First-principles data

Calculations on monoclinic Sn₃Pb₃STe₅ (Cm, #8) with WC yield a formation energy per atom of -0.40 eV per atom.
Calculations on trigonal Au₇Pt₂ (P-31m, #162) with EAM (force field) (remark: without LO-TO splitting) yield a maximum zone-center phonon frequency (no LO-TO splitting) of 123 1/cm.
Calculations on Sr3MnBi2O9 (P-3m1) with r²SCAN yield a volume per atom of 14.1 A^3/atom.
With MS0, we obtain for cubic Mg₆SnO₈ (Fm-3m, #225) ((001) biaxial strain, ε_∥ = +1.5%, ε_⊥ = 0) (remark: doubtful) a m_h* (harmonic average over directions) of 1.638 mₑ.
With WC, we obtain for cubic Fe₃Mo (Pm-3n, #223) (remark: doubtful) a density of states within about 0.2 eV of the Fermi energy of 0.562 states/eV per atom, a spin polarization near the Fermi level of -52.15 % and a maximum local spin moment of 2.064 Bohr magnetons.
With PBEsol+DMFT, we obtain for sulvanite NbCu₃Te₄ a maximum long-time d-shell magnetic moment in the paramagnetic phase of 0.033 Bohr magnetons and a largest instantaneous d-electron local moment of 1.744 Bohr magnetons.
Calculations on trigonal W₂Mo₂Se₃Te₅ (P3m1, #156) ((0001) biaxial strain, ε_∥ = -4.5%, ε_⊥ = 0) with rev-vdW-DF2 (remark: doubtful: the gap is so narrow that the bands may be inverted) yield a m_h* (harmonic average over directions) of 0.495 mₑ.
With HSE06+D3, we obtain for triclinic C₄H₄N₂O₃ (P-1, #2) (at 3 GPa) a computed lowest direct bandgap of 3.723 eV.
Calculations on orthorhombic Ag₅Cu₂Au (Amm2, #38) with TM (remark: doubtful: it includes the strain energy of another functional's geometry) yield a configurational energy (Pmm2 ordering taken as zero) of 21.84 meV/atom.
Calculations on tetragonal InPd₆Te (P4/mmm, #123) (+2% strain along the [110] axis, no transverse cell relaxation) with SevenNet-l3i5 (machine-learned potential) yield a strain energy per atom of 3.786 meV/atom and a stress along the uniaxial loading direction (positive for tension) of 3.486 GPa.
With PBEsol, we obtain for trigonal Fe₂Pt (P-3m1, #164) a volume per atom of 12.9 A^3/atom.
Calculations on trigonal SrRhPdO₆ (P312, #149) with PBEsol yield a volume per atom of 13.6 A^3/atom.
Calculations on Lu2ZnPtO6 (C2/m) with HSE12s yield a computed lowest direct bandgap of 3.949 eV.
With AM05, we obtain for tetragonal AgCu (P4/mmm, #123) (uniaxial strain ∥ [100]: +1%) (remark: doubtful) a Fermi velocity averaged over the Fermi surface of 11.73 10⁵ m/s.
With PET-OMat-S (machine-learned potential), we obtain for monoclinic RuCo₂Ni (Cm, #8) (remark: without LO-TO splitting) a maximum zone-center phonon frequency (no LO-TO splitting) of 255 1/cm.
Calculations on full-Heusler TiFe2Ge (Fm-3m) with PBEsol yield a volume per atom of 11.8 A^3/atom.
With RS-DDH, we obtain for rhombohedral CO₂ (R-3c, #167) (at 0.5 GPa) a computed bandgap of 11.59 eV.
Calculations on triclinic C₁₈H₁₂Br₄ (P-1, #2) with r2SCAN+D3(BJ) yield a computed bandgap of 1.47 eV.
Calculations on tetragonal Au₃Pd (I4/mmm, #139) with HSE06 yield a density of states within about 0.2 eV of the Fermi energy of 0.253 states/eV per atom, a Fermi velocity averaged over the Fermi surface of 11.78 10⁵ m/s, a Hill shear modulus of 31.07 GPa, an E_VRH of 87.27 GPa, a C11 of 177.9 GPa and a C12 of 132.2 GPa.
With PBEsol, we obtain for BaAl2TiO6 (R32) a minimum optical phonon frequency ω_min at the Γ point (imaginary modes negative) of -322.3 1/cm.
Calculations on Pb7S6Te (R-3m) with PET-MAD-S 1.6 (machine-learned potential) yield a formation energy per atom of -0.67 eV per atom.
With PBEsol, we obtain for tetragonal CaNiGa₆ (P4/mmm, #123) a lattice parameter a of 4.158 Å, a cell parameter along the c axis of 8.051 Å, a density of 6.168 g/cc and a mean nearest-neighbour (NN) spacing of 2.535 Å.
Calculations on tetragonal MgAg₂ZrSe₄ (I-4, #82) with PBEsol yield a formation energy per atom of -0.71 eV per atom.
Calculations on scheelite-type BaMoO₄ (+3% isotropic strain within the (001) plane) with PET-OMat-S (machine-learned potential) yield a volume per atom of 17.9 A^3/atom. In the lab, unstrained BaMoO4 (I41/a) shows a volume of 16.67 Å³/atom (298 K, diffraction).